WTiO4 [Cmmm], (010) surface, 13.7 Å film by r2SCAN => DOS within ~0.2 eV of E$_F$ 0.657 states/eV per atom
BAl2P2As [Imm2], (100) surface, 3.7 Å film by SCAN => calculated smallest direct gap 2.248 eV
skippenite (Bi$_2$Se$_2$Te), 2D form, 2 layers by PBE+D3(BJ) => energy of cleavage 0.43 J/m2
cubic iron lead tantalum oxide (FePb$_2$TaO$_6$) [Fm$\bar{3}$m, No. 225], calcium on the iron site, 1 in 4 by WC (remark: doubtful: it includes the strain energy of another functional's geometry) => substitution energy E$_{sub}$ -1.74 eV
KCu3O2 [R-3m] by PBEsol (remark: doubtful) => mean electronic dielectric constant ε$_∞$ 5.229
cubic ordered Sn$_{0.125}$Si$_{0.375}$Ge$_{0.5}$ [P$\bar{4}$3m, No. 215], neutral tin monovacancy, 32-atom cell, from the pure elements by r2SCAN => defect formation enthalpy ΔH$_f$ 2.92 eV
Rh2O3 [R-3c], (0001) surface, 6.9 Å film by PBEsol => mean nearest-neighbor separation 1.968 Å, geometric slab thickness excluding atomic radii 5.662 Å, shortest nearest-neighbor distance 1.914 Å
L12 Au$_3$Ni (111) [Pm$\bar{3}$m, No. 221], 4.6 Å film by PBE (remark: doubtful) => DOS within ~0.2 eV of E$_F$ 1.076 states/eV per atom
monoclinic scandium indium nitride (Sc$_5$InN$_6$) [P2/m, No. 10], neutral scandium monovacancy (site 2 of 3), 24-atom cell by PBEsol0 (remark: doubtful: the moment doesn't fit the electron count, so bands are partly filled on this k-mesh) => calculated widest gap in the density of states around E$_F$ 1.560 eV, calculated E$_{LUMO}$ − E$_{HOMO}$ 0.000 eV, net spin magnetization integrated over the cell 1.5 μ_B, largest on-site spin moment 0.326 μ_B
tetradymite-type Sb$_2$SeTe$_2$, 2D form, 3 layers by HSE06 => VBM depth below vacuum 4.76 eV
tellurantimony (antimony(III) telluride), neutral tellurium monovacancy (3-fold site), under +3% of biaxial strain in the (0001) plane, 35-atom cell by PBE+D3(BJ) => average displacement of first-nearest-neighbor atoms away from the defect site -0.060 Å, maximum host-atom displacement 0.097 Å
trigonal ordered Hg$_{0.25}$Cd$_{0.5}$Zn$_{0.25}$O (11$\bar{2}$0) [P3m1, No. 156], 8.7 Å film by vdW-DF2 => VBM depth below vacuum 5.86 eV
orthorhombic intermetallic Mn$_2$FeCo$_3$Ni$_6$ [Pmm2, No. 25] by PBE => DOS within ~0.4 eV of E$_F$ 1.075 states/eV per atom, spin polarization near E$_F$ -17.63 %, largest on-site spin moment 3.059 μ_B
rhombohedral intermetallic Mg$_5$Au [R32, No. 155], copper on the gold site, 1 in 4 by r2SCAN (remark: doubtful) => DOS within ~0.4 eV of E$_F$ 0.316 states/eV per atom
Pt3Au2Cu [C2/m], (100) surface, 12.7 Å film by PBE => work function 5.23 eV
tetragonal ordered Ga$_{0.5}$Al$_{0.5}$N (110) [P4/mmm, No. 123], 6.2 Å film by PBE => electron affinity (EA) 3.76 eV
monoclinic ordered CdS$_{0.5}$Te$_{0.25}$Se$_{0.25}$ [Pm, No. 6] by PBEsol => mean atomic volume 27.8 Å³ per atom
NiAs-type nickel antimonide (11$\bar{2}$0), 7.8 Å film by PBE => DOS within ~0.4 eV of E$_F$ 0.653 states/eV per atom
monoclinic Ge$_5$SiP$_6$ [Cm, No. 8], 2D form, 2 layers by PBE+D3(BJ) => electron affinity (EA) 4.19 eV
beta-potassium bismuth sulfide (11$\bar{2}$0), 6.2 Å film by WC => VBM depth below vacuum 4.22 eV
1T-TiTe2 [P-3m1], sheet, 1 layer by r2SCAN => work function 4.92 eV; vs lab value: TiTe2 (1T-CdI2 type, P-3m1): work function = 5.5 eV ((001) face, very-low-energy electron diffraction)
trigonal titanium molybdenum nitride (TiMoN$_2$) [P$\bar{3}$m1, No. 164] by LDA (remark: doubtful: it includes the strain energy of another functional's geometry) => ΔH$_f$ -1.40 eV per atom
ordered In$_{0.5}$Ga$_{0.5}$Se$_{0.5}$Te$_{0.5}$, 2D form by PBEsol => cell parameter a 4.010 Å, z$_{max}$ − z$_{min}$ of the atomic positions 5.196 Å
chromium antimonide, (10$\bar{1}$0)-oriented film, about 10 Å thick, with P for the outermost Sb by PBEsol => DOS within ~0.2 eV of E$_F$ 0.526 states/eV per atom, spin polarization near E$_F$ 68.98 %, largest on-site spin moment 3.666 μ_B
monoclinic lithium scandium bismuth oxide (LiScBi$_2$O$_7$) [C2, No. 5], nitrogen on the oxygen site (site 3 of 4), 14.3% N by PBEsol => net spin magnetization integrated over the cell 1 μ_B, largest on-site spin moment 1.034 μ_B
Fe3Co2 [Fmmm] by PBEsol => calculated band gap E$_g$ 0.00 eV
ilmenite-type zinc metatitanate by PBE => mean atomic volume 10.7 Å³ per atom
chalcopyrite CuAlS2 [I-42d], (110) surface, 3.8 Å film by PBE+D3 => VBM depth below vacuum 5.91 eV
hexagonal magnesium stannide (10$\bar{1}$0) [P$\bar{6}$2m, No. 189], 4.9 Å film by AM05 => work function 3.34 eV
tetragonal intermetallic Pt$_5$Au$_3$ [I4/mmm, No. 139] by PBE => cell parameter a 5.670 Å, c lattice constant 8.171 Å
monoclinic intermetallic LuZrPt$_3$Au [Cm, No. 8] by PBE (remark: doubtful: the cell and its end members may not have kept one structure) => mixing enthalpy with respect to C2/m LuZrAu$_4$ and C2/m LuZrPt$_4$ -51.83 meV atom⁻¹
δ′-niobium nitride (10$\bar{1}$0), 12.8 Å film by LDA (remark: doubtful: it includes the strain energy of another functional's geometry) => surface energy 2.81 J/m2